DFT results

intermetallic Ta9Fe21Al10 in P4/mmm, no. 123 | r²SCAN (remark: the magnetic order is undecided) | maximum local magnetic moment: 2.69 Bohr magnetons | μ_0M: 0.20 T | magnitude of the spin polarization at the Fermi level: 41 % | energy by which FM order is favored over the best competing order: 0.0 meV per magnetic atom
Ag4NiCo2MnO8 in P312 | r2SCAN+U (remark: the magnetic order is undecided) | maximum local magnetic moment: 2.71 Bohr magnetons | μ_0M: 0.02 T | energy by which FM order is favored over the best competing order: -8 meV per magnetic atom
indium vanadium oxide (InV7O18) in R32, no. 155 | r2SCAN+U (remark: the magnetic order is undecided) | maximum local magnetic moment: 1.40 Bohr magnetons | μ_0M: 0.04 T | energy by which FM order is favored over the best competing order: 0.0 meV per magnetic atom
LiCaMgFeO4 in P21/m, no. 11 | r2SCAN+U+rVV10 | maximum local magnetic moment: 3.81 Bohr magnetons | μ_0M: 0.00 T | energy by which FM order is favored over the best competing order: -85 meV per magnetic atom
silver copper palladium oxide (AgCu3Pd2O6) in Pmna, no. 53 | r²SCAN (remark: the magnetic order is undecided) | maximum local magnetic moment: 0.59 Bohr magnetons | μ_0M: 0.08 T
gadolinium bismuth vanadium oxide (GdBiV2O8) in I-4m2, no. 119 | r²SCAN (remark: the magnetic order is undecided) | maximum local magnetic moment: 6.88 Bohr magnetons | μ_0M: 0.48 T | energy by which FM order is favored over the best competing order: 0.0 meV per magnetic atom
monoclinic yttrium nickelate perovskite | r2SCAN+U | maximum local magnetic moment: 1.48 Bohr magnetons | μ_0M: 0.22 T | energy by which FM order is favored over the best competing order: 29 meV per magnetic atom [measured: ordered moment = 0.7 μB (monoclinic distorted perovskite, insulating state, powder, for Ni)]
vanadium(IV) oxide sulfate in C2, no. 5 | r2SCAN+U | maximum local magnetic moment: 0.73 Bohr magnetons | μ_0M: 0.15 T | energy by which FM order is favored over the best competing order: 1 meV per magnetic atom
manganese rhodium oxide (Mn2RhO6) in P42/mnm, no. 136 | r2SCAN+U | maximum local magnetic moment: 2.54 Bohr magnetons | μ_0M: 0.00 T | energy by which FM order is favored over the best competing order: -16 meV per magnetic atom
strontium nickel zinc arsenide (Sr2NiZn2As3) in P63/mmc, no. 194 | r²SCAN (remark: the magnetic order is undecided) | maximum local magnetic moment: 0.22 Bohr magnetons | μ_0M: 0.02 T | magnitude of the spin polarization at the Fermi level: 59 % | energy by which FM order is favored over the best competing order: 0.0 meV per magnetic atom
cobalt iron selenide (CoFeSe2) in P-4m2, no. 115 | HSEsol | maximum local magnetic moment: 3.44 Bohr magnetons | μ_0M: 0.00 T | energy by which FM order is favored over the best competing order: -126 meV per magnetic atom
magnesium manganese oxide (Mg3MnO4) in R-3m, no. 166 | r2SCAN+U | maximum local magnetic moment: 4.23 Bohr magnetons | μ_0M: 0.00 T | energy by which FM order is favored over the best competing order: -52 meV per magnetic atom
Mn2GeO6 in P42/mnm, no. 136 | HSE | maximum local magnetic moment: 2.55 Bohr magnetons | μ_0M: 0.00 T | energy by which FM order is favored over the best competing order: -18 meV per magnetic atom
O3-type sodium ferrite | r2SCAN+U | maximum local magnetic moment: 4.03 Bohr magnetons | μ_0M: 0.00 T | energy by which FM order is favored over the best competing order: -1 meV per magnetic atom [measured: saturation moment per atom = 1.25 μB (in a saturating field, pulsed-field magnetization to 25 T); NaFeO2 (β, Pna21): ordered moment = 4.2 μB (for Fe, 290 K)]
barium ruthenium silicide (Ba4RuSi) in P4/nmm, no. 129 | r²SCAN | maximum local magnetic moment: 0.06 Bohr magnetons | μ_0M: 0.00 T | magnitude of the spin polarization at the Fermi level: 0.00 % | energy by which FM order is favored over the best competing order: -12 meV per magnetic atom
intermetallic TiHg2 in P6/mmm, no. 191 | r2SCAN+rVV10 | maximum local magnetic moment: 1.36 Bohr magnetons | μ_0M: 0.00 T | magnitude of the spin polarization at the Fermi level: 0.00 % | energy by which FM order is favored over the best competing order: -16 meV per magnetic atom
intermetallic Zr3CuAu5 in I4mm, no. 107 | r²SCAN (remark: the magnetic order is undecided) | maximum local magnetic moment: 0.21 Bohr magnetons | μ_0M: 0.03 T | magnitude of the spin polarization at the Fermi level: 14 % | energy by which FM order is favored over the best competing order: -2 meV per magnetic atom
tantalum vanadium oxide (TaVO4) in I41md, no. 109 | r2SCAN+U | maximum local magnetic moment: 1.54 Bohr magnetons | μ_0M: 0.35 T | energy by which FM order is favored over the best competing order: 6 meV per magnetic atom
barium bismuth nitride (Ba4Bi2N) in I4/mmm, no. 139 | r2SCAN+rVV10 (remark: the magnetic order is undecided) | maximum local magnetic moment: 0.64 Bohr magnetons | μ_0M: 0.03 T | magnitude of the spin polarization at the Fermi level: 24 % | energy by which FM order is favored over the best competing order: 0.0 meV per magnetic atom
aluminum chromium zirconium nitride (AlCrZr12N16) in P4/mmm, no. 123 | r²SCAN (remark: the magnetic order is undecided) | maximum local magnetic moment: 2.37 Bohr magnetons | μ_0M: 0.09 T | magnitude of the spin polarization at the Fermi level: 1 % | energy by which FM order is favored over the best competing order: -2 meV per magnetic atom
tantalum vanadium oxide (TaV2O6) in P1, no. 1 | r2SCAN+U | maximum local magnetic moment: 1.46 Bohr magnetons | μ_0M: 0.00 T | energy by which FM order is favored over the best competing order: -2 meV per magnetic atom
barium scandium iridium oxide (Ba3Sc2Ir2O12) in Pn-3m, no. 224 | r²SCAN | maximum local magnetic moment: 1.06 Bohr magnetons | μ_0M: 0.00 T | energy by which FM order is favored over the best competing order: -102 meV per magnetic atom
vanadium sulfide (VS3) in P21/m, no. 11 | r2SCAN+rVV10 | maximum local magnetic moment: 1.07 Bohr magnetons | μ_0M: 0.00 T | energy by which FM order is favored over the best competing order: -36 meV per magnetic atom
LiCu2Mn6Te9 in Pmmn | r²SCAN | maximum local magnetic moment: 4.08 Bohr magnetons | μ_0M: 0.00 T | magnitude of the spin polarization at the Fermi level: 0.00 % | energy by which FM order is favored over the best competing order: -78 meV per magnetic atom